We ran PBEsol on wurtzite GaAs (P63mc) and found that its volume is 23 Å³/atom. Measurements on GaAs (F-43m) find a volume of 22.59 Å³/atom (diffraction).
When In5N6Sc (Pmm2) is calculated with GFN1-xTB (tight binding), the volume is 15 Å³/atom.
We ran PBE on BFe3Ga (Pm-3m) (in the ferromagnetic phase) and found that its volume is 11 Å³/atom.
We ran SevenNet-l3i5 (machine-learned potential) on AuZn (P63/mmc) and found that its volume is 19 Å³/atom. In the lab, AuZn (Pm-3m) shows a volume of 15.58 Å³/atom (diffraction).
We ran PBEsol on AuBiCo2O4 (C2/m) (under biaxial strain of -3% in the (001) plane) and found that its volume is 12 Å³/atom.
We ran PBEsol on cubic perovskite BiKO3 (pressure: 2 GPa) and found that its volume is 15 Å³/atom.
We ran PBE on CsB2C6 (Amm2) (-1.6% uniaxial strain along [010]) and found that its volume is 15 Å³/atom.
We ran PET-OMat-S (machine-learned potential) on Ga4N3P (P3m1) and found that its volume is 14 Å³/atom.
We ran PBE on Te (Pm-3m) and found that its volume is 33 Å³/atom. When Te (P3121) is measured, the volume is 33.99 Å³/atom (diffraction).
We ran PET-OMAD-S (machine-learned potential) on Ge3Si2 (R3m) and found that its volume is 22 Å³/atom.
We ran PBE on WZ InP and found that its volume is 26 Å³/atom. In experiments on InP (F-43m), the volume is 25.41 Å³/atom (diffraction).
We ran PBEsol on CoNiRuSi6 (P3m1) and found that its volume is 13 Å³/atom.
We ran PBE on B5InN6 (Cm) and found that its volume is 8 Å³/atom.
We ran GFN1-xTB (tight binding) on Si3Sn2 (C2/m) and found that its volume is 25 Å³/atom.
When SnGeSi14 (P-42m) is calculated with r²SCAN, the volume is 21 Å³/atom.
When PtSeTe (P3m1) is calculated with r²SCAN+D3(BJ), the volume is 22 Å³/atom.